anatase TiO2 [I41/amd], P = 4.5 GPa by GFN1-xTB (tight binding) (remark: without LO-TO splitting) => ω_max(Γ) 561 1/cm [experiment: TiO2 (anatase, I41/amd) at ambient pressure: highest zone-centre phonon 639 cm⁻¹ (powder, Raman)]
RuPdSi2 [P4/mmm] by PBEsol (remark: without LO-TO splitting) => ω_max(Γ) 406 1/cm
B3 AlP, -1.5% isotropic strain within the (001) plane by PBEsol => mass per unit volume 2.389 g cm⁻³, mean nearest-neighbor separation 2.357 Å, shortest P nearest-neighbour distance 2.357 Å, distance from P to its farthest first-shell neighbor 2.357 Å, lattice strain perpendicular to the (001) planes 1.520 % [experiment: unstrained AlP (cubic, F-43m): density 2.4 g/cm³ (300 K)]
LiCd2P2 [I4/mmm] by r²SCAN => density of states N(E) averaged over approximately E_F ± 0.2 eV 0.377 states/eV per atom, direction-averaged ω_p 4.343 eV, Drude ħω_p (ab-plane component) 2.277 eV, ω_p ∥ c 6.799 eV, bulk resistivity × MFP, directional mean 17.95 10⁻¹⁶ Ω m², product of resistivity and electron mean free path in the ab plane 64.74 10⁻¹⁶ Ω m²